NbLi₇O₆ in #146, ε_biax = +3% in the (101̄0) plane
functional: DFT-PBEsol
volume: 9.5 Å³ per atom

SnZrS₃Se in #156, -1.5% [11̄00] uniaxial strain
functional: vdW-DF
hole mass (harmonic mean over directions): 0.305 m_e

Sc₃GaN₄ in #47
functional: DFT (LDA)
volume: 10.5 Å³ per atom

CoV₅As₃ in #193
functional: DFT-PBE
formation energy: -0.30 eV per atom

O2-LiCoO2 in P63mc, -1.5% biaxial strain in the (0001) plane
functional: DFT-PBEsol
remark: doubtful
mean electronic relative permittivity: 8.655
long-wavelength refractive index (mean over directions): 2.942

Mg2MoB6 in P6/mmm
functional: DFT-PBEsol
formation energy: -0.25 eV per atom

TiZrH₄ in #12
functional: MACE-MPA-0 (machine-learned potential)
remark: doubtful
volume: 8.3 Å³ per atom

δ-WN in #187
functional: DFT-PBE
density of states within about 0.2 eV of the Fermi level: 0.525 states/eV per atom
mean Fermi velocity: 6.955 10⁵ m/s

Ni₄GeSn in #187
functional: DFT (r2SCAN)
density: 9.343 g/cm³
mean distance to the nearest neighbour: 2.420 Å
lattice constant a: 4.127 Å
lattice constant c: 5.136 Å
mean distance from the Sn site to its 11 nearest neighbours: 2.602 Å

MgZnO2 in Pmc21
functional: DFT-PBE
remark: without LO-TO splitting
highest zone-center phonon frequency: 531 cm⁻¹

HgCdSeTe in #156
functional: MACE-MPA-0+D3(BJ) (machine-learned potential)
remark: without LO-TO splitting
highest zone-center phonon frequency: 161 cm⁻¹

TiZrCa₂O₆ in #38
functional: DFT-PBE
remark: doubtful
mean electron effective mass: 1.12 electron masses

TiSi2O6 in C222, +0.75% biaxial strain in the (001) plane
functional: rigid-ion Morse (force field)
volume: 15.6 Å³ per atom

Cr₃MoO₈ in #10
functional: PET-OMat-S (machine-learned potential)
shear modulus (Hill average): 90.67 GPa
Young's modulus (Hill average): 234.7 GPa
Poisson's ratio (Hill average): 0.294
longitudinal speed of sound in a polycrystal: 7.898 km/s
transverse speed of sound in a polycrystal: 4.264 km/s
elastic Debye temperature: 646.2 K

Li₃Sb in #225
functional: DFT (r2SCAN)
remark: without LO-TO splitting
highest zone-center phonon frequency: 335 cm⁻¹

cubic SrTiO3 in Pm-3m, +3% biaxial strain in the (001) plane
functional: hybrid DFT (HSE06)
calculated band gap: 3.19 eV
expt.: unstrained SrTiO3 (Pm-3m): band gap 3.22 eV (ellipsometry)

CdMgSSe in #25, ε_biax = -3% in the (001) plane
functional: DFT-PBEsol
volume: 24.8 Å³ per atom

Sn₆S₃Se₂Te in #123
functional: PET-MAD-S 1.6 (machine-learned potential)
formation energy: -0.36 eV per atom

GaInPtLi in #216
functional: DFT-PBEsol
density of states within about 0.2 eV of the Fermi level: 0.230 states/eV per atom
mean Fermi velocity: 10.87 10⁵ m/s
shear modulus (Hill average): 27.46 GPa
Young's modulus (Hill average): 75.87 GPa
elastic constant C11: 123.4 GPa
elastic constant C12: 98.24 GPa

AgSbS2 in R3m
functional: DFT (r2SCAN)
remark: doubtful
mean electron effective mass: 4.01 electron masses

Al₃N₂P in #156
functional: PET-OMat-S (machine-learned potential)
bulk modulus: 129 GPa

Ga₄In₄Se₆TeS in #38
functional: DFT (r2SCAN)
density of states within about 0.4 eV of the Fermi level: 0.038 states/eV per atom

alpha-Ga₂O₃ in #167, -1.2% [0001] uniaxial strain
functional: DFT-PBE
volume: 10.0 Å³ per atom
expt.: unstrained Ga2O3 (C2/m): volume 10.44 Å³/atom (273 K, diffraction)

Si in #221
functional: GFN1-xTB (tight binding)
density of states within about 0.2 eV of the Fermi level: 0.630 states/eV per atom
mean Fermi velocity: 8.107 10⁵ m/s